First-principles data

Task: estimate the r²SCAN+rVV10 result for Ag2Te2O5 (Ima2).
Answer: cell volume per atom 14.7 Å^3/atom

Task: estimate the DFT (r2SCAN) result for a random solid solution of Mn0.25Fe0.75CoP (Pnma).
Answer: cell volume per atom 10.9 Å^3/atom

Q: What does DFT (r2SCAN) give for a random solid solution of Y5Ge2.25In0.75 (P63/mcm)?
A: The cell volume per atom is 26.2 Å^3/atom.

Q: What does r²SCAN+rVV10 give for a random alloy of Si0.75Cr0.25Se2 (P21/c)?
A: The cell volume per atom is 26.9 Å^3/atom.

Q: What does r²SCAN+rVV10 give for Ti2TeSe3 (Pm)?
A: The cell volume per atom is 23.6 Å^3/atom.

When TlCu2S2 (I4/mmm) is measured, the volume is 19.09 Å³/atom (diffraction).
Task: estimate the DFT (r2SCAN) result for TlCu2S2 (I4/mmm).
Answer: cell volume per atom 19.2 Å^3/atom

Task: estimate the r²SCAN+rVV10 result for Ca2ICl3 (C2/m).
Answer: cell volume per atom 31.1 Å^3/atom

Q: What does r²SCAN+rVV10 give for Ba6Pd2Au (C2/m)?
A: The cell volume per atom is 45.3 Å^3/atom.